Computed values

We ran r2SCAN+rVV10 on spinel Al2CdO4 and found that its shear modulus μ is 71 GPa and its E is 190 GPa.

We ran r2SCANh on YAl2N3 (Cmc21) and found that its net spin moment is 0.0 μB/atom.

We ran r2SCAN+rVV10 on NiCuBi (Fm-3m) and found that its bulk modulus is 108 GPa.

When AsRuTa (F-43m, cubic) is calculated with r2SCAN, the net spin moment is 0.0 μB/atom.

When CaCu5-type Ni5Th is calculated with r2SCAN, the formation enthalpy is -0.4 eV/atom. When it is measured, the formation enthalpy is -208.8 kJ/mol (high-temperature direct synthesis calorimetry).

When CdMgP4Si2 (Pc, monoclinic) is calculated with r2SCAN+rVV10, the net spin moment is 0.0 μB/atom.

When Cu3TiO4 (P-1) is calculated with r2SCAN+U, the crystallographic density D_x is 5.45 g/cm³ and the E_compound − E_competing phases is 45 meV/atom.

When a (010)-oriented surface of FeNbSn (Pnma, orthorhombic) is calculated with r2SCAN, the work function is 4.3 eV.

We ran HSE06+D3 on Bi2OSe2 (P4/nmm, tetragonal) and found that its net spin moment is 0.0 μB/atom.

We ran r2SCAN on a (101)-oriented surface of Al3CaN5Si (P2_1, monoclinic) and found that its surface formation energy is 1.8 J m-2.

We ran r2SCAN on Ag2BGaO4 (I-4, tetragonal) and found that its net spin moment is 0.0 μB/atom.

We ran r2SCAN on the (0001) surface of Ni2Ge (P63/mmc) and found that its r2SCAN E_ads(H2S, molecular) is -1.08 eV.